compound & space group & system & functional & remark & result & experimental value \\
\hline
VW & No. 65 & - & r2SCAN & - & cell length a 3.087 Å; lattice constant b 4.434 Å; unit-cell edge length c 4.264 Å; mass density 13.36 g/cc; ⟨d_NN⟩ 2.632 Å; minimum W–neighbor distance d_min 2.632 Å & - \\
Ba4SeTe3 & No. 47 & 6 GPa & r2SCAN & - & cell length a 4.692 Å; lattice constant b 6.660 Å; unit-cell edge length c 9.421 Å; mass density 5.703 g/cc; ⟨d_NN⟩ 3.291 Å; minimum first-shell distance around Ba 3.239 Å & - \\
copper(II) metasilicate (CuSiO3) & No. 51 & [010] axis strained uniaxially by -3% & r2SCAN+D3(BJ) & not the ground state & cell length a 8.579 Å; lattice constant b 2.744 Å; unit-cell edge length c 4.702 Å; mass density 4.190 g/cc; ⟨d_NN⟩ 1.677 Å; minimum first-shell distance around Si 1.613 Å & CuSiO3 (orthorhombic, CuGeO3 type, Pmma): a = 8.774, b = 2.833, c = 4.636 Å (powder, standard setting, X-ray diffraction, on the paper's own axes) \\
wolframite-type scandium orthotantalate & - & [010] axis strained uniaxially by -3% & r2SCAN & - & cell length a 4.876 Å; lattice constant b 5.519 Å; unit-cell edge length c 5.125 Å; mass density 6.985 g/cc; ⟨d_NN⟩ 1.950 Å; minimum first-shell distance around Sc 2.076 Å & - \\
MoCr5 & C2/m & - & PBEsol & - & cell length a 9.083 Å; lattice constant b 2.880 Å; unit-cell edge length c 5.758 Å; mass density 8.271 g/cc; ⟨d_NN⟩ 2.455 Å; ∠(a, c) of the conventional cell 108.4 degrees & - \\
zircon-type scandium orthovanadate & - & 4 GPa & HSE06 & - & cell length a 6.717 Å; unit-cell edge length c 6.062 Å; mass density 3.883 g/cc; ⟨d_NN⟩ 1.755 Å; minimum first-shell distance around Sc 2.109 Å; maximum first-shell Sc–neighbour separation r_max 2.344 Å & ScVO4 (I41/amd) at ambient pressure: a = 6.788, c = 6.139 Å (296 K, diffraction), density 3600 kg/m³ \\
Sr2PtCuP2 & No. 38 & - & r2SCAN & - & cell length a 8.849 Å; lattice constant b 4.090 Å; unit-cell edge length c 7.091 Å; mass density 6.416 g/cc; ⟨d_NN⟩ 2.644 Å; mean bond length at the Pt site for 3-fold coordination 2.362 Å & - \\
Ir5RhSi4 & C2/m & - & r2SCAN & - & cell length a 12.33 Å; lattice constant b 3.987 Å; unit-cell edge length c 6.896 Å; mass density 13.91 g/cc; ⟨d_NN⟩ 2.411 Å; ∠(a, c) of the conventional cell 124.0 degrees & - \\
LaCu2Al3 & No. 191 & - & PBEsol & - & cell length a 5.420 Å; unit-cell edge length c 4.078 Å; mass density 5.553 g/cc; ⟨d_NN⟩ 2.663 Å & - \\
Li2MgHgF6 & R3 & +1% uniaxial strain along [0001] & r2SCAN & - & cell length a 5.217 Å; unit-cell edge length c 14.18 Å; mass density 5.260 g/cc; ⟨d_NN⟩ 1.963 Å; minimum first-shell distance around Hg 2.230 Å; maximum first-shell Hg–neighbour separation r_max 2.408 Å & - \\
Li4CuNBr2 & No. 71 & - & HSE06 & - & cell length a 3.704 Å; lattice constant b 6.248 Å; unit-cell edge length c 11.93 Å; mass density 3.190 g/cc; ⟨d_NN⟩ 2.113 Å; mean bond length at the Br site for 6-fold coordination 2.687 Å & - \\
ditantalum pentoxide (Ta2O5) & No. 12 & under biaxial strain of +1% in the (100) plane & r2SCAN & - & cell length a 8.429 Å; lattice constant b 6.832 Å; unit-cell edge length c 5.659 Å; mass density 5.899 g/cc; ⟨d_NN⟩ 1.871 Å; minimum first-shell distance around Ta 1.843 Å & unstrained Ta2O5 (phase not stated): density 8.2 g/cm³ (printed as specific gravity) \\
AcAgOSe & No. 129 & - & r2SCAN & - & cell length a 4.242 Å; unit-cell edge length c 9.508 Å; mass density 8.343 g/cc; ⟨d_NN⟩ 2.624 Å; minimum first-shell distance around Ag 2.772 Å; maximum first-shell Ag–neighbour separation r_max 3.000 Å & - \\
ScAuO2 & No. 166 & under biaxial strain of +2% in the (0001) plane & r2SCAN & - & cell length a 3.310 Å; unit-cell edge length c 18.07 Å; mass density 7.956 g/cc; ⟨d_NN⟩ 2.066 Å; minimum first-shell distance around Au 2.040 Å; maximum first-shell Au–neighbour separation r_max 2.040 Å & - \\
Li3SeH & Pm-3m & - & HSE06 & - & cell length a 3.918 Å; mass density 2.783 g/cc; ⟨d_NN⟩ 2.121 Å & a = 3.974 Å (cubic antiperovskite, 300 K, powder XRD) \\
WNi6Zn & P4/mmm & -1% biaxial strain in the (001) plane & r2SCAN & - & cell length a 3.539 Å; unit-cell edge length c 7.135 Å; mass density 11.18 g/cc; ⟨d_NN⟩ 2.502 Å; minimum first-shell distance around Ni 2.502 Å; maximum first-shell Ni–neighbour separation r_max 2.522 Å & - \\
K2CaBr4 & No. 12 & - & r2SCAN & - & cell length a 14.11 Å; lattice constant b 4.282 Å; unit-cell edge length c 8.999 Å; mass density 3.077 g/cc; ⟨d_NN⟩ 3.013 Å; ∠(a, c) of the conventional cell 119.6 degrees & - \\
SnSi3 & No. 59 & [010] axis strained uniaxially by -3% & r2SCAN & - & cell length a 4.036 Å; lattice constant b 7.839 Å; unit-cell edge length c 5.806 Å; mass density 3.669 g/cc; ⟨d_NN⟩ 2.383 Å; minimum first-shell distance around Sn 2.558 Å & - \\
rhombohedral potassium metaniobate & No. 160 & - & r2SCAN & - & cell length a 5.680 Å; unit-cell edge length c 6.985 Å; mass density 4.595 g/cc; ⟨d_NN⟩ 2.066 Å; mean bond length at the K site for 12-fold coordination 2.846 Å & KNbO3 (orthorhombic, Amm2): density 4.617 g/cm³ \\
Cu2SnS2Se & No. 36 & - & r2SCAN & - & cell length a 11.63 Å; lattice constant b 6.729 Å; unit-cell edge length c 6.450 Å; mass density 5.116 g/cc; ⟨d_NN⟩ 2.341 Å & - \\
CsRbCaCl4 & I4mm & - & r2SCAN & - & cell length a 5.353 Å; unit-cell edge length c 16.94 Å; mass density 2.738 g/cc; ⟨d_NN⟩ 2.879 Å; minimum first-shell distance around Rb 3.332 Å; maximum first-shell Rb–neighbour separation r_max 3.797 Å & - \\
TiVSi2 & No. 10 & - & r2SCAN & - & cell length a 2.732 Å; lattice constant b 3.689 Å; unit-cell edge length c 5.534 Å; mass density 4.711 g/cc; ⟨d_NN⟩ 2.517 Å; ∠(a, c) of the conventional cell 101.7 degrees & - \\
Ti4N2AsSb & No. 187 & - & r2SCAN & - & cell length a 3.220 Å; unit-cell edge length c 12.17 Å; mass density 6.324 g/cc; ⟨d_NN⟩ 2.279 Å & - \\
Ba2HfS4 & No. 139 & - & r2SCAN & - & cell length a 4.947 Å; unit-cell edge length c 15.80 Å; mass density 4.994 g/cc; ⟨d_NN⟩ 2.675 Å; minimum first-shell distance around Ba 3.092 Å; maximum first-shell Ba–neighbour separation r_max 3.512 Å & a = 4.834, c = 15.842 Å (powder X-ray diffraction) \\